DFT results

| formula | space group | method | result | measured |
|---|---|---|---|---|
| Na$_3$AsP$_2$H$_{18}$ | P-3m1 | PBE | density 1.709 g/cm³; mean distance to the nearest neighbour 1.658 Å; lattice constant a 6.448 Å; lattice constant c 6.042 Å; mean distance from P to its 6 nearest neighbours 1.507 Å; mean distance from As to its 6 nearest neighbours 1.634 Å | - |
| Zn3SeS2 | Imm2 | r²SCAN | density 4.566 g/cm³; mean distance to the nearest neighbour 2.349 Å; lattice constant a 3.875 Å; lattice constant b 11.63 Å; lattice constant c 5.474 Å; mean distance from Se to its 4 nearest neighbours 2.440 Å | - |
| Ti$_{12}$Al$_3$InN$_4$ | Im-3m | PBE | density 4.812 g/cm³; mean distance to the nearest neighbour 2.242 Å; lattice constant a 8.293 Å; mean distance from Al to its 12 nearest neighbours 2.922 Å; mean distance from In to its 12 nearest neighbours 2.962 Å | - |
| TiSi$_2$O$_6$ | C2 | PBE | density 2.407 g/cm³; mean distance to the nearest neighbour 1.653 Å; lattice constant a 9.476 Å; lattice constant b 5.053 Å; lattice constant c 5.767 Å; β of the conventional cell 91.20 ° | - |
| AlGaI$_6$O$_{18}$ | P3 | r²SCAN | density 5.050 g/cm³; mean distance to the nearest neighbour 1.824 Å; lattice constant a 9.062 Å; lattice constant c 5.299 Å; mean distance from Al to its 6 nearest neighbours 1.905 Å; mean distance from Ga to its 6 nearest neighbours 1.975 Å | - |
| HfSnSiGeO$_8$ | Cm | PBE | density 6.075 g/cm³; mean distance to the nearest neighbour 1.880 Å; lattice constant a 10.53 Å; lattice constant b 3.856 Å; lattice constant c 7.585 Å; β of the conventional cell 111.1 ° | - |
| NiPt3O8 | P-3m1 | rev-vdW-DF2 | density 9.436 g/cm³; mean distance to the nearest neighbour 1.972 Å; lattice constant a 6.141 Å; lattice constant c 4.159 Å; mean distance from Ni to its 6 nearest neighbours 1.931 Å; mean distance from Pt to its 6 nearest neighbours 2.035 Å | - |
| In2GaAlSeS5 | P1 | PBE | density 4.472 g/cm³; mean distance to the nearest neighbour 2.472 Å; lattice constant a 6.438 Å; lattice constant b 6.446 Å; lattice constant c 6.872 Å; mean distance from Se to its 4 nearest neighbours 2.659 Å | - |
| AlBSb$_2$ | P-4m2 | PBE | density 4.871 g/cm³; mean distance to the nearest neighbour 2.440 Å; mean distance from B to its 4 nearest neighbours 2.376 Å; mean distance from Al to its 4 nearest neighbours 2.632 Å | - |
| La8O8TeSSe2 | C2/m | PBEsol | density 6.350 g/cm³; mean distance to the nearest neighbour 2.532 Å; lattice constant a 14.05 Å; lattice constant b 8.110 Å; lattice constant c 10.02 Å; β of the conventional cell 134.5 ° | - |
| ordered Si$_{0.25}$Ge$_{0.75}$ | P-4m2 | PBEsol | density 4.602 g/cm³; mean distance to the nearest neighbour 2.424 Å; mean distance from Ge to its 4 nearest neighbours 2.440 Å; mean distance from Si to its 4 nearest neighbours 2.415 Å | - |
| Mo$_3$FeCo$_2$B$_3$ | Amm2 | PBEsol | density 9.032 g/cm³; mean distance to the nearest neighbour 2.210 Å; lattice constant a 3.167 Å; lattice constant b 9.940 Å; lattice constant c 5.770 Å; mean distance from Fe to its 12 nearest neighbours 2.425 Å | - |
| BaPbSn2O6 | I-42m | PBE | density 7.904 g/cm³; mean distance to the nearest neighbour 2.216 Å; lattice constant a 5.826 Å; lattice constant c 8.391 Å; mean distance from Sn to its 6 nearest neighbours 2.092 Å | - |
| LiSi$_2$N$_3$ | Cmc2$_1$ | PBEsol | density 2.997 g/cm³; mean distance to the nearest neighbour 1.771 Å; lattice constant a 9.223 Å; lattice constant b 5.288 Å; lattice constant c 4.778 Å; mean distance from Li to its 5 nearest neighbours 2.252 Å | a = 9.213, b = 5.298, c = 4.78 Å (293 K, powder XRD, on the paper's own axes) |
| NaLi$_3$Nb$_4$O$_{12}$ | C2 | r²SCAN | density 4.163 g/cm³; mean distance to the nearest neighbour 1.936 Å; lattice constant a 5.303 Å; lattice constant b 9.138 Å; lattice constant c 10.09 Å; β of the conventional cell 97.58 ° | - |
| Hf$_4$Zr$_6$AlVN$_{12}$ | C2 | PBEsol | density 9.312 g/cm³; mean distance to the nearest neighbour 2.178 Å; lattice constant a 10.47 Å; lattice constant b 9.511 Å; lattice constant c 5.482 Å; β of the conventional cell 99.97 ° | - |
| MgCdZn$_4$S$_4$Se$_2$ | C222 | PBE | density 4.171 g/cm³; mean distance to the nearest neighbour 2.419 Å; lattice constant a 5.652 Å; lattice constant b 17.07 Å; lattice constant c 5.648 Å; mean distance from Mg to its 4 nearest neighbours 2.459 Å | - |
| GaH3 | Fd-3m | PBE | density 2.392 g/cm³ | - |
| Li$_4$Si$_3$GeO$_{10}$ | P1 | LDA | density 2.821 g/cm³; mean distance to the nearest neighbour 1.685 Å; lattice constant a 4.773 Å; lattice constant b 5.780 Å; lattice constant c 7.893 Å; mean distance from Si to its 4 nearest neighbours 1.629 Å | - |
| Sc2InGaAl2N6 | C2 | PBEsol | density 5.567 g/cm³; mean distance to the nearest neighbour 2.089 Å; lattice constant a 5.346 Å; lattice constant b 9.169 Å; lattice constant c 5.343 Å; β of the conventional cell 110.0 ° | - |
| Sc$_6$Al$_3$InN$_{10}$ | Amm2 | r²SCAN | density 4.667 g/cm³; mean distance to the nearest neighbour 2.122 Å; lattice constant a 4.426 Å; lattice constant b 4.427 Å; lattice constant c 21.99 Å; mean distance from In to its 6 nearest neighbours 2.261 Å | - |
| In$_2$AlGaSb$_4$ | I-42m | PBEsol | density 5.334 g/cm³; mean distance to the nearest neighbour 2.706 Å; lattice constant a 6.321 Å; lattice constant c 12.68 Å; mean distance from Al to its 4 nearest neighbours 2.690 Å; mean distance from Ga to its 4 nearest neighbours 2.671 Å | - |
| AlIn$_2$GaN$_2$As$_2$ | P2 | PBE | density 5.471 g/cm³; mean distance to the nearest neighbour 2.182 Å; lattice constant a 5.305 Å; lattice constant b 5.349 Å; lattice constant c 5.393 Å; β of the conventional cell 90.84 ° | - |
| ScGaO3 | R3c | PBE | density 4.929 g/cm³; mean distance to the nearest neighbour 1.976 Å; mean distance from Sc to its 6 nearest neighbours 2.129 Å; mean distance from Ga to its 6 nearest neighbours 2.050 Å | - |
| K$_5$AuP$_2$ | P6$_3$/mmc | PBEsol | density 2.990 g/cm³; mean distance to the nearest neighbour 2.906 Å; lattice constant a 5.597 Å; lattice constant c 18.60 Å; mean distance from P to its nearest neighbour 2.386 Å | a = 5.636 Å (single crystal, single-crystal X-ray diffraction) |
| lithium niobate-type MgTiO$_3$ | - | PBEsol | density 3.929 g/cm³; mean distance to the nearest neighbour 1.890 Å; lattice constant a 5.068 Å; lattice constant c 13.70 Å; mean distance from Ti to its 6 nearest neighbours 1.989 Å | a = 5.077, c = 13.716 Å (LiNbO3-type, quenched from 21 GPa and 1600 °C, measured at ambient pressure, powder X-ray diffraction); MgTiO3 (geikielite, ilmenite type, R-3): density = 3.896 g/cm³ (299 K, X-ray diffraction) |
| Mg$_3$Zn$_2$CdTe$_6$ | P31m | PBEsol | density 4.734 g/cm³; mean distance to the nearest neighbour 2.696 Å; lattice constant a 7.724 Å; lattice constant c 7.344 Å; mean distance from Zn to its 4 nearest neighbours 2.652 Å; mean distance from Cd to its 4 nearest neighbours 2.836 Å | - |
| YB$_3$C$_3$ | R3m | PBEsol | density 3.887 g/cm³; mean distance to the nearest neighbour 1.657 Å; mean distance from Y to its 6 nearest neighbours 2.478 Å | - |
| Cs$_2$Rb$_3$KBr$_6$ | Cmmm | PBE | density 3.766 g/cm³; mean distance to the nearest neighbour 3.627 Å; lattice constant a 6.007 Å; lattice constant b 18.00 Å; lattice constant c 8.491 Å; mean distance from Cs to its 8 nearest neighbours 3.715 Å | - |
| In | I4/mmm | PBE | density 6.938 g/cm³; mean distance to the nearest neighbour 3.350 Å; mean distance from In to its 12 nearest neighbours 3.391 Å | density = 7.31 g/cm³ (distorted ccp) |
| TlAg | Pm-3m | PBEsol | density 11.93 g/cm³; mean distance to the nearest neighbour 3.045 Å; mean distance from Tl to its 8 nearest neighbours 3.045 Å; mean distance from Ag to its 8 nearest neighbours 3.045 Å | - |
| Zr3TiLi4 | I4mm | PBEsol | density 3.582 g/cm³; mean distance to the nearest neighbour 2.968 Å; lattice constant a 4.228 Å; lattice constant c 18.12 Å; mean distance from Zr to its 12 nearest neighbours 3.065 Å; mean distance from Ti to its 12 nearest neighbours 3.047 Å | - |